Computed values

[PBEsol] NaCaMgCo2Ge2 (P4/nmm): calculated band gap = 0.00 eV
[HSE06] Ti2Be4Sr9BaN12 (P4/nmm, No. 129): calculated band gap = 1.59 eV
[HSEsol] palmierite-type strontium orthovanadate: calculated band gap = 5.41 eV [lab value: band gap 3.45 eV (powder, 295 K, UV-visible diffuse reflectance)]
[r2SCANh] Fe2VAl (P4/mmm): calculated band gap = 0.00 eV
[HSE06] Hf2NiRuSb2 (I-42d): calculated band gap = 0.76 eV
[r2SCAN+rVV10] YAlI6 (P-1): calculated band gap = 1.95 eV
[r2SCAN] Hf2CP (P6_3/mmc, No. 194): calculated band gap = 0.00 eV
[G0W0 with spin-orbit coupling] GaInCdGeN4 (I-4, No. 82): calculated band gap = 1.72 eV